With GFN1-xTB (tight binding), we obtain for rhombohedral MoNbS4 (space group R3m, no. 160) (under an applied pressure of 1.5 GPa) (remark: doubtful: it relaxed to a cell whose proportions differ from the given one's by over 8%) a volume of 16.3 Å³ per atom. Calculations on triclinic Ga2Ag2SSe3 (space group P1, no. 1) (50% unlike-species pairs, P1 ordering) with PET-OMat-S (machine-learned potential) yield a volume of 24.8 Å³ per atom. Calculations on cubic Zn7Ru (space group Fm-3m, no. 225) with DFT (PBEsol) yield a volume of 13.6 Å³ per atom. With GAM, we obtain for tetragonal Na2H4InO4F (space group P4/nmm, no. 129) a volume of 13.1 Å³ per atom. With SevenNet-l3i5 (machine-learned potential), we obtain for AgCu2PbSe4 (space group I-42m) a volume of 25.3 Å³ per atom. Calculations on orthorhombic GaAlRe2Si2 (space group Pmma, no. 51) with r2SCAN meta-GGA yield a volume of 13.6 Å³ per atom. With r2SCAN+D3(BJ)-ATM, we obtain for monoclinic C18H8N4Se2 (space group C2/m, no. 12) a volume of 10.6 Å³ per atom. With HSE06 hybrid DFT, we obtain for orthorhombic Zr2LaGe (space group Cmcm, no. 63) a volume of 25.6 Å³ per atom. With DFT (PBEsol), we obtain for orthorhombic Pd3Co3Fe (space group Imm2, no. 44) (under an applied pressure of 12 GPa) a volume of 11.9 Å³ per atom. Calculations on monoclinic magnesium sesquicarbide (Mg2C3) (space group C2/m, no. 12) with HISS yield a volume of 10.7 Å³ per atom. Calculations on monoclinic Au3Ag2MgLi (space group C2, no. 5) with HSE06 hybrid DFT yield a volume of 18.7 Å³ per atom. Calculations on monoclinic Pd2SnSeS2 (space group C2/m, no. 12) with r2SCAN meta-GGA yield a volume of 21.2 Å³ per atom. With SOGGA, we obtain for rhombohedral In4C3 (space group R-3m, no. 166) a volume of 16.5 Å³ per atom. When unstrained SnAu2U (Fm-3m) is measured, the volume is 21.10 Å³/atom (diffraction). With DFT (PBEsol), we obtain for rhombohedral SnAu2U (space group R-3m, no. 166) (under uniaxial strain of +1.5% in the [1-100] direction) a volume of 21.0 Å³ per atom. With r2SCAN meta-GGA, we obtain for Mg2Sc6O (space group Fm-3m) (-1.5% biaxial strain in the (110) plane) a volume of 20.4 Å³ per atom. Calculations on rhombohedral Al2Co2Ti (space group R3m, no. 160) (under uniaxial strain of -1% in the [0001] direction) with DFT (PBEsol) yield a volume of 13.0 Å³ per atom. Calculations on La2Zn2Cu (space group C2/m) with DFT (PBEsol) yield a volume of 22.2 Å³ per atom. With rigid-ion Morse (force field), we obtain for BaCa3Ge4O12 (space group Pm) (-3.6% biaxial strain in the (100) plane) (remark: doubtful) a volume of 10.4 Å³ per atom. With DFT (PBEsol), we obtain for rhombohedral BiSr2SbO6 (space group R-3, no. 148) a volume of 14.8 Å³ per atom. With rVV10, we obtain for monoclinic C8H4F2O2 (space group C2/c, no. 15) a volume of 11.5 Å³ per atom. With DFT-LDA, we obtain for tetragonal CdCuAgSiTe4 (space group I-4, no. 82) ((001) in-plane biaxial strain of +0.8%) a volume of 28.2 Å³ per atom. Calculations on orthorhombic TlNbHf2 (space group Cmcm, no. 63) with r2SCAN+SOC yield a volume of 20.7 Å³ per atom. Calculations on tetragonal Pt6TaMg (space group P4/mmm, no. 123) with r2SCAN meta-GGA yield a volume of 15.4 Å³ per atom. Experimentally, unstrained TaN (P-6m2) has a volume of 10.78 Å³/atom (diffraction). Calculations on θ-tantalum mononitride ((10-10) in-plane biaxial strain of -3.6%) with HSE06 hybrid DFT yield a volume of 10.1 Å³ per atom.